Hg3STe2 [#8] by r2SCAN => cell parameter a 7.766 Å, cell length b 13.55 Å, c-axis length 4.507 Å, ρ 7.643 g/cm3, mean nearest-neighbour distance 2.665 Å, average distance between S and its 4 nearest neighbours 2.607 Å
Mo3TiSe7Te [#1], point defect S_Se (site 3 of 7), 1 of 14 replaced by r²SCAN+D3(BJ) => cell parameter a 3.354 Å, cell length b 5.841 Å, c-axis length 13.43 Å, mean dopant–neighbour distance over the 3 closest atoms 2.409 Å, relative change in volume per atom -0.774 %
Sn2PdRh3La2 [#156], point defect Al_Sn (next to 3 Pd and 3 Rh), 1 of 8 replaced by r2SCAN => cell parameter a 4.521 Å, c-axis length 9.590 Å, mean dopant–neighbour distance over the 6 closest atoms 2.616 Å, relative change in volume per atom -0.844 %
Ga3YN4 [#25] by r2SCAN => cell parameter a 3.317 Å, cell length b 6.792 Å, c-axis length 4.581 Å, ρ 5.697 g/cm3, mean nearest-neighbour distance 1.992 Å, average distance between N and its 3 nearest neighbours 1.995 Å
Ag3Sr7 [#186], point defect Li_Ag, 16.7% Li doping by r2SCAN => cell parameter a 11.40 Å, c-axis length 7.388 Å, mean dopant–neighbour distance over the 6 closest atoms 3.492 Å, relative change in volume per atom 2.414 %
Ga2Y4N, (001)-oriented film, approximately 15 Å thick, indexed in the unit cell of the ordered structure by PBEsol => cell parameter a 4.613 Å, mean nearest-neighbour distance 2.547 Å, thickness t measured between outermost atomic centres 12.16 Å
Pb2InI5 [#69] by HSE06 => cell parameter a 12.68 Å, cell length b 12.69 Å, c-axis length 15.52 Å
Ga3Au4CaSr2 [#115] by r2SCAN => cell parameter a 4.545 Å, c-axis length 11.24 Å
MoTiHf2N2 [#38], point defect S_N (next to 4 Hf, 1 Mo and 1 Ti), 1 of 8 replaced by r2SCAN => cell parameter a 3.191 Å, cell length b 7.650 Å, c-axis length 7.023 Å, mean dopant–neighbour distance over the 6 closest atoms 2.354 Å, relative change in volume per atom 4.152 %
SnPb6Te7 [#148], point defect Bi_Te (next to 5 Pb and 1 Sn), 1 of 14 replaced by r2SCAN (remark: doubtful: the cells may differ in a second way, such as a distortion that only some of them made, so their differences needn't come from the stated change) => cell parameter a 12.21 Å, c-axis length 11.30 Å, mean dopant–neighbour distance over the 6 closest atoms 3.229 Å, relative change in volume per atom 0.692 %
PtCo4Rh2 [#160] by PBEsol => cell parameter a 2.611 Å, c-axis length 43.67 Å, ρ 12.30 g/cm3, mean nearest-neighbour distance 2.489 Å, shortest interatomic distance 2.412 Å
ordered Sr0.5Ca0.5Ag3 [#25] by r2SCAN => cell parameter a 4.727 Å, cell length b 6.564 Å, c-axis length 5.904 Å, ρ 7.023 g/cm3, mean nearest-neighbour distance 2.929 Å, average distance between Ag and its 6 nearest neighbours 2.861 Å
La3IrPt2 [C2/m], Zn substituting for Pt (site 1 of 2), 1 in 12 by r2SCAN => cell parameter a 13.88 Å, cell length b 4.609 Å, c-axis length 9.851 Å, mean dopant–neighbour distance over the 8 closest atoms 3.027 Å, relative change in volume per atom 0.550 %
ScIrCoB2 [I-4m2] by r2SCAN => cell parameter a 3.624 Å, c-axis length 8.559 Å
BaGaAl [P4/nmm] by r2SCAN => cell parameter a 4.479 Å, c-axis length 8.360 Å
AlZnMg3 [#12] by r2SCAN => cell parameter a 10.43 Å, cell length b 4.535 Å, c-axis length 8.440 Å, ρ 2.757 g/cm3, mean nearest-neighbour distance 2.743 Å, conventional unit-cell parameter β 93.83 °
AlGa2As3 [#146], point defect Sn_Al (site 1 of 2), 1 of 8 replaced by r2SCAN => cell parameter a 6.965 Å, c-axis length 19.84 Å, mean dopant–neighbour distance over the 4 closest atoms 2.632 Å, relative change in volume per atom 1.578 %
La6GeSe5 [C2/m], S substituting for Se (site 3 of 3), 1 in 15 by r2SCAN => cell parameter a 7.514 Å, cell length b 13.02 Å, c-axis length 7.510 Å, mean dopant–neighbour distance over the 6 closest atoms 3.022 Å, relative change in volume per atom -0.555 %
NiSrSiN [#129], point defect C_N, 1 of 8 replaced by r2SCAN => cell parameter a 3.783 Å, c-axis length 8.749 Å, mean distance between the dopant and the closest atom 1.741 Å, relative change in volume per atom 1.070 %
double perovskite CaBa2TeO6 by HSE06 => cell parameter a 8.399 Å, ρ 6.035 g/cm3, mean nearest-neighbour distance 2.167 Å, shortest interatomic distance 1.921 Å [expt.: a = 8.354 Å (cubic double perovskite (elpasolite type), single crystal, 293 K, single-crystal X-ray diffraction), density 6.04 g/cm³ (perovskite-type, X-ray density)]
Pd6BBi2 [#225], point defect Ge_Bi, 1 of 8 replaced by r2SCAN => cell parameter a 8.379 Å, mean dopant–neighbour distance over the 12 closest atoms 2.862 Å, relative change in volume per atom -1.581 %
AgPdY2 [#225], point defect Au_Ag, 1 of 8 replaced by r2SCAN => cell parameter a 7.112 Å, mean dopant–neighbour distance over the 8 closest atoms 3.058 Å, relative change in volume per atom -0.141 %
SnBr2 [#176] by r2SCAN => cell parameter a 12.77 Å, c-axis length 4.339 Å, ρ 4.526 g/cm3, mean nearest-neighbour distance 2.796 Å, shortest interatomic distance 2.772 Å [expt.: a = 12.282, c = 4.357 Å (hexagonal, single crystal, X-ray diffraction); SnBr2 (Pnma): density 4.92 g/cm³]
MnP-type WP [#62], point defect Bi_P, 1 of 16 replaced by r2SCAN => cell parameter a 5.785 Å, cell length b 3.312 Å, c-axis length 6.264 Å, mean dopant–neighbour distance over the 8 closest atoms 2.767 Å, relative change in volume per atom 3.212 %
MoTa5N6 [#157] by r2SCAN => cell parameter a 5.193 Å, c-axis length 5.790 Å
PbTe [#194] by r2SCAN => cell parameter a 4.543 Å, c-axis length 7.928 Å, ρ 7.845 g/cm3, mean nearest-neighbour distance 3.288 Å, shortest interatomic distance 3.288 Å [expt.: PbTe (Fm-3m): density 8.16 g/cm³ (300 K)]
KVF2Cl2 [P4/mmm] by PBEsol => cell parameter a 3.843 Å, c-axis length 8.023 Å, ρ 2.788 g/cm3, mean nearest-neighbour distance 2.278 Å, average distance between F and its 2 nearest neighbours 1.922 Å
IrZr3 [#121] by r2SCAN => cell parameter a 10.77 Å, c-axis length 5.725 Å, ρ 9.323 g/cm3, mean nearest-neighbour distance 2.761 Å, shortest interatomic distance 2.734 Å [expt.: a = 10.788, c = 5.662 Å (diffraction)]
alpha-Ta, point defect Mg_Ta, 1 of 32 replaced by r2SCAN => cell parameter a 3.310 Å, mean dopant–neighbour distance over the 8 closest atoms 2.900 Å, relative change in volume per atom 0.099 %
AgCuTl2Cl6 [I4/mmm] by r2SCAN => cell parameter a 6.933 Å, c-axis length 10.26 Å
chalcostibite CuSbS2, point defect Hf_Sb, 1 of 8 replaced by r2SCAN => cell parameter a 6.124 Å, cell length b 3.779 Å, c-axis length 14.24 Å, mean dopant–neighbour distance over the 3 closest atoms 2.504 Å, relative change in volume per atom -1.935 %
n = 2 Ruddlesden–Popper Ti2Sr3O7 by r2SCAN => cell parameter a 3.908 Å, c-axis length 20.38 Å [expt.: a = 3.9, c = 20.38 Å (Ti2Sr3O7 type)]